Simulation summary

compound, space group, observed, theory, result
orthorhombic O4 Sr1 Tl2, Pnma, volume = 14.27 Å³/atom (diffraction), r2SCAN, cell volume per atom 14.5 Å^3/atom
V2Mn3Al, Cmmm, -, r2SCAN, heat of formation -0.31 eV per atom